- Ag3NbO4 (space group C2/c): r²SCAN ρ_calc 7.19 g/cm^3, atomization energy per atom 4.63 eV atom⁻¹
- Cr2 Ta1 (space group P6_3/mmc): r²SCAN volume per atom 13.7 Å^3/atom; vs experimental value: volume 14.11 Å³/atom (diffraction)
- gamma-Y2Si2O7 (space group P21/c): an estimate of Ce³⁺'s light (r2SCAN+U ΔSCF and a learned potential's force constants) estimated Ce³⁺ Stokes shift 0.34 eV, est. emission FWHM per band (Ce³⁺ doublet, 300 K) 239 meV
- Au1 Bi1 La7 O32 Ta7 (space group P1): r2SCANh volume per atom 13.6 Å^3/atom
- Fe3 Ge1 Sn2 (space group P6/mmm): PBEsol bulk modulus B 136 GPa
- Hf1 S1 Se1 (space group P-3m1), (01-14)-oriented surface: r²SCAN surface energy per unit area 0.43 J/m²
- CrTiN2 (space group R-3m): r²SCAN largest site-resolved magnetic moment 2.23 μB, saturation magnetisation μ_0M_s 0.65 T, modulus of the electron spin polarization P(EF) 81 %, lowest energy among non-FM spin configurations, referenced to FM 133 meV per magnetic atom
- Ni1 Pr1 Sb2 (space group P4/nmm): r²SCAN formation energy -0.81 eV atom⁻¹
- ordered Hg0.25Cd0.75Te (space group I-42m), (1 0 3)-oriented surface: r2SCAN+rVV10 surface energy per unit area 0.45 J/m²
- Eu1 Os2 P2 (space group I4/mmm), point defect He(i): r²SCAN change in total magnetization of the cell upon insertion of one He atom 0.24 μB
- CrNbMo2O10 (space group P21/m): r2SCAN+U magnetization M 0.00 μB/atom
- Ba8Ga3 (space group C2/m), (11-1) surface: r2SCAN+rVV10 surface energy per unit area 0.49 J/m²